compound; space group; system; theory; calculated bandgap [eV]; observed
ordered In0.5Al0.5N; #33; +2% uniaxial strain along [010]; DFT-LDA; 1.51; In0.5Al0.5N (alloy, wurtzite, P63mc): optical gap 2.56 eV (film, sputtered on sapphire, degenerate n-type 10^20-10^21 cm-3, Burstein-Moss shifted)
Mn3CuAu2Sn2; Amm2; -1% uniaxial strain along [100]; vdW-DF-C09; 0.00; -
h-ScN; P63/mmc; -; GW (G0W0 from PBE); 1.45; ScN (Fm-3m): band gap 0.9 eV
ordered Hf0.5Ti0.5Sn0.5Si0.5O4; #47; -; DFT (PBEsol); 1.41; -
Ca2BaS3; #164; -; RPBE; 2.18; -
cementite-type Co3C; -; -3.6% uniaxial strain along [100], other dimensions held; DFT-LDA; 0.00; -
SnWS4; #10; -; hybrid DFT (HSE06); 0.00; -
Ni4CoSi10; #139; -2% biaxial strain in the (001) plane; DFT-LDA; 0.00; -
theta-Al2O3; -; -1.6% biaxial strain in the (001) plane; DFT-LDA; 4.73; unstrained Al2O3 (θ, C2/m): band gap 7.4 eV
LuNbO4; Cmmm; -; hybrid DFT (HSE06); 3.67; -
ordered Ga0.5Al1.5O3; #146; +1.2% biaxial strain in the (0001) plane; PBE+D3; 4.24; Ga0.5Al1.5O3 (alloy, R-3c): band gap 7.88 eV (film, XPS energy-loss onset)
Cu2Sb2Se5; -; freestanding sheet, +2% biaxial strain in its plane; DFT (PBE); 0.00; -